Computed values

MgS in P42/mnm, no. 136 by DFT (PBEsol) → volume 24 Å^3/atom [lab value: MgS (Fm-3m): volume 17.61 Å³/atom (diffraction)]
SrPdH4 in Immm by MACE-MPA-0 (machine-learned potential) → volume 13 Å^3/atom
Sn3S2I2 in C2/m, no. 12 by optB88-vdW → volume 35 Å^3/atom
VRuRhZn in F-43m by DFT (PBEsol) → volume 13 Å^3/atom
MoAl in Fd-3m, no. 227 by PET-OMAD-S (machine-learned potential) → longitudinal wave speed c_L in a polycrystal 6.094 km/s, transverse sound velocity v_t of the polycrystalline aggregate 2.713 km/s, elastic Debye temperature θ_D 371.4 K
Zr4Pd4LiAg3 in Imm2 by PET-OMat-S (machine-learned potential) → G_Hill 40.80 GPa, VRH Young's modulus 109.1 GPa, highest Γ-point phonon frequency of the simulation cell 433.9 cm^-1, Voigt-Reuss-Hill Poisson ratio ν_VRH 0.337, longitudinal wave speed c_L in a polycrystal 4.396 km/s, transverse sound velocity v_t of the polycrystalline aggregate 2.182 km/s
Ba4Cd in I4/m, no. 87 by DFT (r2SCAN) → near-Fermi-level density of states (DOS, window half-width ≈ 0.2 eV) 1.166 states/eV per atom
HfRhNiCu in Pmmm, no. 47, (001) plane strained biaxially by -0.8% by PET-OMat-S (machine-learned potential) → volume 14 Å^3/atom
Ga3P2As in I-4m2, no. 119, -3% (001) biaxial strain, out-of-plane dimension fixed by DFT (r2SCAN) (remark: without LO-TO splitting) → highest Γ-point phonon frequency 401 cm^-1
In3GaTeSeS2 in Pm by optB88-vdW → hole effective mass m_h* harmonically averaged over directions 0.630 m_e, E_mix (ref. In3GaTeS3 and In3GaTeSe3, both Pm) -3.922 meV per atom
NaAgZnSnS4 in I-4, no. 82 by BLYP → volume 26 Å^3/atom
Pd2HfGe2 in I4/mmm by DFT (r2SCAN) → theoretical energy band gap 0.0 eV
Li2MgZnN2 in R3m, +1.5% shear strain between [11-20] and [1-100] by DSH → theoretical energy band gap 3.1 eV
Li5PS in P4/mmm, no. 123 by PET-MAD-S 1.6+D3(BJ) (machine-learned potential) → volume 14 Å^3/atom
VCu3 in Pm-3m, no. 221 by optB88-vdW → lowest Γ-point phonon frequency excluding acoustic modes (imaginary reported as negative) 154.4 cm^-1
MnFeNiGa in Imm2, no. 44 by SCAN+rVV10 → near-Fermi-level density of states (DOS, window half-width ≈ 0.4 eV) 0.609 states/eV per atom, spin polarization P close to the Fermi level 61.12 %, maximum atom-resolved spin moment 3.201 μB